DFT results

Q: What does vdW-DF-C09 give for Al2CuRu [Cmme] (uniaxially strained by +1.2% along [100])?
A: The atomic volume is 13.4 Å3/atom.

Task: estimate the PW91 result for NiNaKF4 [I4mm] (remark: doubtful).
Answer: effective mass of electrons 1.53 m0

Q: What does PBE give for SnPbS3 [R3m]?
A: The atomic volume is 28.2 Å3/atom.

Task: estimate the PBEsol result for a nanosheet of MoSSe (biaxially strained in plane by -2%).
Answer: minimum optical phonon frequency ω_min at the Γ point (imaginary modes negative) 136.6 cm⁻¹

Task: estimate the LDA result for CuMo [P4/nmm] (fixed TiCu cell).
Answer: DOS within ~0.2 eV of E_F 0.681 states/eV per atom and average electron speed at the Fermi level 3.765 10⁵ m/s

Task: estimate the PBEsol result for FeMn2Te3 [R-3c].
Answer: DOS within ~0.4 eV of E_F 1.096 states/eV per atom and maximum site-projected spin moment 2.952 μB

Q: What does PBE+U give for SnPt5Eu [R-3]?
A: The lattice constant a is 5.431 Å and the lattice constant c is 31.45 Å.

Task: estimate the PBE0@PBE result for AgAuO [Cmme] (+0.8% uniaxial strain along [100]).
Answer: calculated energy gap 2.30 eV

Task: estimate the PET-MAD-S 1.6 (machine-learned potential) result for Ag2Sr2AsSb [P-6m2].
Answer: VRH shear modulus G 30.41 GPa, Hill Young's modulus E_H 75.21 GPa, single-crystal elastic constant C11 111.8 GPa, single-crystal elastic constant C12 42.15 GPa, single-crystal elastic constant C13 21.29 GPa and single-crystal elastic constant C33 61.62 GPa

Q: What does PBE give for wurtzite aluminum nitride (under 10 GPa) (remark: without LO-TO splitting)?
A: The ω_max(Γ) is 746 cm⁻¹.
Experiment gives AlN (F-43m) a highest zone-centre phonon of 646 cm⁻¹ (film, infrared spectroscopic ellipsometry).

Q: What does PBE0 give for SnSi5 [I-4m2]?
A: The calculated direct gap E_g,dir is 1.542 eV.

Task: estimate the PBEsol result for BaAl2HfO6 [P4/mmm].
Answer: E_f -2.95 eV per atom